DFT results

DFT-r2SCAN gives rhombohedral Mg2AlIn3O8 [#166] a reciprocal of the direction-averaged inverse hole effective mass of 1.349 m₀.
DFT (LDA) predicts that Rb2LiTlI4 [P2/m] has an electron effective mass m* of 0.45 m₀.
optB88-vdW predicts that BaAl2S4 [I422] has a volume of 25.9 Å^3/atom.
DFT-r2SCAN predicts that PbGe2S6 [Fdd2] (remark: doubtful: this method may have relaxed the cell to another structure than the given one) has an ε_∞ (isotropic average) of 5.541.
optB88-vdW predicts that orthorhombic TaW2MoAs4 [#38] has a volume of 17.0 Å^3/atom.
DFT-PBEsol gives trigonal TiRu2MoN4 [#156] a DOS near E_F (about ±0.2 eV) of 0.730 states/eV per atom.
PET-OMAD-S (machine-learned potential) predicts that orthorhombic BeCdSSe [#26] has a ΔH_f of -0.74 eV/atom.
r²SCAN+rVV10+SOC gives tetragonal SnCd4Se5 [#82] (+3% isotropic strain within the (001) plane) a volume of 30.3 Å^3/atom.
DFT-r2SCAN gives monoclinic Hg2Zn2Se3Te [#8] a density of 6.791 g cm⁻³, an avg. NN distance r_NN of 2.526 Å, a lattice parameter a of 14.17 Å, a cell length b of 4.265 Å, a lattice parameter c of 7.371 Å and a β (conventional cell) of 100.1 deg.
DFT-r2SCAN predicts that rhombohedral GaAu2Sb [#166] has a ΔH_f of -0.07 eV/atom.
DFT (LDA) predicts that Ti4Ni4In2SbAs [I-4] (remark: doubtful: it includes the strain energy of another functional's geometry) has a ΔH_f of -0.54 eV/atom.
r²SCAN-L gives SrPtSb-type BaPtAs a ΔH_f of -1.08 eV/atom.
HISS+SOC gives tetragonal Ca4BiSeSI [#119] an electron effective mass m* of 0.31 m₀.
WC gives tetragonal FeMn2CoAl2 [#139] a total magnetic moment per atom of 1.36 μB/atom.
DFT-HSE06 predicts that tetragonal BaMgCu [#129] has a theoretical band gap of 0.00 eV.
DFT-PBEsol predicts that monoclinic SrCa5Te6 [#12] has a volume of 32.0 Å^3/atom.
PET-OMAD-S (machine-learned potential) gives orthorhombic MgCdO2 [#59] (remark: without LO-TO splitting) a highest Γ-point phonon frequency of 495 cm⁻¹.
DFT-r2SCAN predicts that tetragonal VPd2Pt [#123] (under biaxial strain of -2.4% in the (100) plane, other dimensions fixed) has an avg. NN distance r_NN of 2.686 Å, a shortest V nearest-neighbour distance of 2.686 Å and a maximum first-shell V–neighbour separation r_max of 2.719 Å.
DFT-PBEsol predicts that NaLiBe2Sb2 [P-3m1] (+3.6% uniaxial strain along [11-20], other dimensions held) has a lowest zone-center optical phonon frequency (negative if imaginary) of 44.40 cm⁻¹.
DFT-r2SCAN gives cubic Cs2SrMnBr6 [#225] a total magnetic moment per atom of 0.50 μB/atom.
vdW-DF3-opt1 gives cubic MgRh3B [#221] a lowest zone-center optical phonon frequency (negative if imaginary) of 106.3 cm⁻¹.
Experimentally, Ba2FeWO6 (Fm-3m) has a volume of 13.46 Å³/atom (diffraction). DFT-PBEsol predicts that cubic Ba2FeWO6 [#225] has a volume of 13.0 Å^3/atom.
When unstrained YGe (Cmcm) is measured, the band gap is 0 eV (metallic, no gap). HSEsol gives CrB-type YGe [Cmcm] (+1.6% biaxial strain in the (001) plane) a theoretical band gap of 0.00 eV.
DFT-PBEsol gives orthorhombic Rb2AuCl [#63] (+2.4% [010] uniaxial strain, lateral dimensions fixed) (remark: without LO-TO splitting) a highest Γ-point phonon frequency of 135 cm⁻¹.